β-CdH2O2, In substituting for Cd (In_Cd), at a (0001) biaxial strain of +1% (ordered structure's axes), site fraction 1/6
functional: PBE
calculated widest band gap in the vicinity of the Fermi level: 1.224 eV
calculated E_gap (HOMO-LUMO): 0.000 eV
lab value: CdH2O2 (P-3m1): band gap = 4.45 eV (nanostructure, 40 nm, optical absorption)

C14 Co2Ta(10-10) slab in P63/mmc, no. 194, film 4.1 angstroms in thickness
functional: r²SCAN
γ_surf: 3.0 J/m²

GeTi2O6 in C2, (001) surface, 17.8 Å film
functional: PET-MAD-S 1.6 (machine-learned potential)
γ_surf: 1.8 J/m²

Li2O3Ti(010) slab in Immm, no. 71, film 3.9 angstroms in thickness
functional: PBEsol+U
calculated minimum direct band gap: 3.869 eV